At the GGA-PBEsol level, CaNi4Si6 (I-42m) shows a density of states within about 0.4 eV of the Fermi level of 0.355 states/eV per atom.
At the r²SCAN level, NiCo3Si2 (Pmn2_1) shows a density of states within about 0.4 eV of the Fermi level of 0.467 states/eV per atom, a spin polarisation near the Fermi level of -22.05 % and a largest spin moment on one atom of 1.090 μB.
According to r²SCAN, a neutral Sn vacancy in SnSi6 (C2/m) (42-atom cell, Sn-rich) (remark: doubtful) has a formation energy of 2.37 eV.
According to r²SCAN, a Ta substitutional on Ag (TaAg) in α-AlAgO2 (1 in 7) has a lattice constant a of 2.887 Å, a lattice constant c of 18.64 Å, a mean distance from the doped site to its 2 nearest neighbours of 1.970 Å and a change in volume per atom of 1.823 %.
At the r2SCAN+SOC level, a neutral Nb-on-Zr antisite defect (NbZr) in IrMoNbZr (F-43m) (32-atom cell) shows a density of states within about 0.4 eV of the Fermi level of 0.478 states/eV per atom.
According to r²SCAN, Co7Fe (11-20) (P-6m2) (3.7 Å film) (remark: doubtful: the cells may differ in a second way, such as a distortion that only some of them made, so their differences needn't come from the stated change) has a density of states within about 0.2 eV of the Fermi level of 0.833 states/eV per atom.
At the LDA level, Co5Ge3 (10-11) (P6_3/mcm) (5.6 Å film) shows a magnetic moment of 0.55 μB/atom.
At the PET-OMat-S (machine-learned potential) level, MnCaOS (100) (Cmc2_1) (5.6 Å film) (remark: not the ground state) shows a surface energy of 0.79 J/m2.
At the LDA level, a (0001)-cut slab of In3Pt2 (about 11 Å thick, with Zn for the outermost In) shows a work function of 4.56 eV.
According to r2SCAN+rVV10, RaAs2O6 (10-11) (P-31m) (13.9 Å film) (remark: doubtful: the cell isn't fully relaxed) has a surface energy of 0.67 J/m2.
According to GGA-PBEsol, Nb substituting for V (next to 1 S and 5 Se) in Mo2V2S5Se3 (Pm) (1 in 4) has a density of states within about 0.4 eV of the Fermi level of 0.541 states/eV per atom.
At the GGA-PBEsol level, the (110) surface of Hf2InB2 (Cmmm) (12.1 Å film) shows a density of states within about 0.2 eV of the Fermi level of 0.355 states/eV per atom.
At the r²SCAN level, a neutral vacancy on the Ni sublattice (VNi) in NiCeSb2 (P4/nmm) (32-atom cell, from the pure elements) shows a formation energy of 0.11 eV.
At the r²SCAN level, HfSb (P2_13) shows a volume of 22.1 Å³/atom.
At the r²SCAN level, HgCs2F6 (110) (Fm-3m) (12.8 Å film) shows a work function of 7.49 eV.
At the HSE level, a neutral F interstitial in Sn4GeSi3 (Amm2) (32-atom cell) shows a calculated widest gap near the Fermi level of 0.269 eV and a calculated gap between filled and empty levels of 0.000 eV.
At the SevenNet-l3i5 (machine-learned potential) level, InPd2La3Mg3 (P-62m) shows a bulk modulus of 54 GPa.
At the HSE12 level, PtSTe (C2/m) shows a density of states within about 0.4 eV of the Fermi level of 0.127 states/eV per atom.
At the GGA-PBEsol level, the (101) surface of SrNi2Ge2 (I4/mmm) (7.6 Å film) shows a density of states within about 0.2 eV of the Fermi level of 0.625 states/eV per atom.
According to GGA-PBEsol, Ta3ZrMg5 (Imm2) has a density of states within about 0.4 eV of the Fermi level of 0.602 states/eV per atom, a shear modulus (Hill average) of 48.36 GPa, a Young's modulus (Hill average) of 119.4 GPa, a highest zone-centre vibration of the computed cell of 273.9 cm⁻¹, an energy of mixing from Mg5Zr4 and Mg5Ta4 in the I4/mmm structure of 3.792 meV/atom and a Poisson's ratio (Hill average) of 0.234.
According to HSE, a (110) film of BaPdS2 (about 11 Å thick) has an electron affinity of 2.61 eV.
Experiment gives bulk Rb (Im-3m) a band gap of 0 eV (a metal, no gap). At the LDA+SOC level, Rb (001) (I4/mmm) (10.7 Å film) shows a calculated band gap of 0.00 eV.
According to HSE, Ga4AlZn2Ba (Immm) has a density of states within about 0.4 eV of the Fermi level of 0.214 states/eV per atom.
According to r²SCAN, Zr10AlSnSb4 (C2) has a density of states within about 0.4 eV of the Fermi level of 0.677 states/eV per atom.